Computed values

We ran DFT (PBE) on B6 Li1 Y2 (P4/mbm, tetragonal) and found that its formation energy is -0.4 eV/atom. When Cs1 Eu1 I3 (Pnma, orthorhombic) is calculated with DFT (PBE), the magnetic moment is 1.4 μB/atom. When Ba1 Cr1 H1 O2 (P4/mmm, tetragonal) is calculated with r2SCAN meta-GGA, the shear modulus is 95.8 GPa and the Young's modulus is 232 GPa. When antifluorite sodium selenide (Fm$\bar{3}$m, cubic) is calculated with HSE06 hybrid DFT, the calculated least direct gap is 3.05 eV. We ran r2SCAN meta-GGA on Cu1 F6 K2 Pd1 (I4/mmm, tetragonal) and found that its density is 4.21 g/cm³, its energy above competing phases is 7 meV/atom and its cohesive energy is 3.74 eV/atom. We ran DFT (PBE) on Cu7 S9 Sb2 (C2, monoclinic) and found that its formation energy is -0.2 eV/atom. When B1 C4 Ir1 N4 (C2/m, monoclinic) (NM calculation) is calculated with r2SCAN meta-GGA, the formation energy is 0.1 eV/atom. We ran r²SCAN0 on strontium hexafluorosilicate (R$\bar{3}$, rhombohedral) and found that its formation energy is -3.9 eV/atom. We ran HSE06 hybrid DFT on Rb2ZrF6 (P-3m1) and found that its volume is 18 Å³/atom. As measured, it has a volume of 17.60 Å³/atom (diffraction). When O6 Pa1 Sc1 Sr2 (I4/m, tetragonal) is calculated with DFT (PBE), the density is 6.10 g/cm³, the energy above competing phases is -53 meV/atom and the cohesive energy is 6.65 eV/atom. We ran r2SCAN meta-GGA on Cu3 Mn4 Na1 O12 (Im$\bar{3}$, cubic) and found that its formation energy is -1.6 eV/atom. We ran HSE06 hybrid DFT on O20 Ra7 Sr3 (Pmmm, orthorhombic) and found that its calculated band gap is 4.0 eV. We ran DFT (PBE) on F2 Ga1 H1 O1 (Pna2$_1$, orthorhombic) and found that its density is 3.87 g/cm³ and its cohesive energy is 4.06 eV/atom. We ran r2SCAN meta-GGA on T2-molybdenum borosilicide (NM calculation) and found that its formation energy is -0.4 eV/atom. When Pt2 Sn1 U2 (P4/mbm, tetragonal) is calculated with r2SCAN meta-GGA, the largest atomic moment is 2.18 μB, the magnetisation is 0.00 T, the size of the spin polarisation at Fermi level is 0.0 % and the lead of parallel spins over the best other order is -23 meV per magnetic atom. When K1 O1 Rb1 (P$\bar{4}$3m, cubic) is calculated with HSE06 hybrid DFT, the calculated least direct gap is 2.88 eV. When YMgMn4 (F-43m) is calculated with r2SCAN meta-GGA, the formation energy is 0.0 eV/atom. When potassium cuprate(III) (Cmcm, orthorhombic) is calculated with r²SCAN+U, the magnetic moment is 0.0 μB/atom. We ran r²SCAN+rVV10 on Ba2CuO2Br (R-3m) and found that its formation energy is -2.3 eV/atom. We ran PBEsol+DMFT at 600 K with a fixed double counting on LaMnGe3 (P63/mmc) (double counting: fixed, kelvin: 600) and found that its magnetic ions' share of the states at the poorer edge of the gap by DMFT, taken as 0 if there is no gap or a wide band sets it is 0.0 %. When Ba7Au5P7 (P-6m2) (no spin) is calculated with DFT (PBE), the formation energy is -0.9 eV/atom. We ran DD-r²SCANH with spin-orbit coupling on Br1 Li7 N2 (R$\bar{3}$m, rhombohedral) and found that its excess of the least direct gap over the band gap by DD-r2SCANH is 0.06 eV. When Bi1 Br1 Rh1 (P2$_1$/c, monoclinic) is calculated with HSE06 hybrid DFT, the calculated band gap is 0.0 eV. We ran HSE06 hybrid DFT on perovskite barium stannate and found that its calculated least direct gap is 3.05 eV, its density is 7.21 g/cm³ and its energy above competing phases is -27 meV/atom. In the lab, it shows a smallest direct gap of 3.57 eV (cubic perovskite, single crystal, 300 K, STEM-EELS) and a density of 7.24 g/cm³. We ran PBEsol+DMFT at 600 K with a fixed double counting, paramagnetic on Co1 Fe1 Ge1 Ti1 (R$\bar{3}$m, rhombohedral) (double counting: fixed, kelvin: 600) and found that its paramagnet's gap by DMFT is 0.0 eV, its mass enhancement by DMFT is 1.9, its electronic heat capacity coefficient γ by DMFT, per formula unit is 29.6 mJ/(mol K²), its paramagnet's largest lasting local moment along one axis by DMFT is 0.5 μB and its largest instantaneous local moment along one axis by DMFT is 1.71 μB. We ran r2SCAN meta-GGA on Cd1 N1 Ni3 (Pm$\bar{3}$m, cubic) and found that its volume is 11 Å³/atom. In experiments on it, the volume is 11.40 Å³/atom (diffraction). We ran r²SCAN+rVV10 on Cl11 Cs1 Nb4 (Pmma, orthorhombic) and found that its calculated band gap is 0.6 eV. We ran r2SCAN meta-GGA on B6 Ba2 O11 (Pc, monoclinic) and found that its calculated band gap is 5.8 eV. When cobalt orthoborate (R3c, rhombohedral) is calculated with r²SCAN+U, the largest atomic moment is 2.52 μB, the magnetisation is 0.00 T and the lead of parallel spins over the best other order is -16 meV per magnetic atom. We ran r2SCAN meta-GGA on orthorhombic lithium vanadyl phosphate and found that its density is 3.35 g/cm³, its energy above competing phases is -34 meV/atom and its cohesive energy is 5.56 eV/atom. We ran r2SCAN meta-GGA on Ca2(OH)4·3H2O (C2) and found that its magnetic moment is 0.0 μB/atom. We ran r²SCAN+U on Mg1 O3 V1 (P$\bar{1}$, triclinic) and found that its formation energy is -2.7 eV/atom.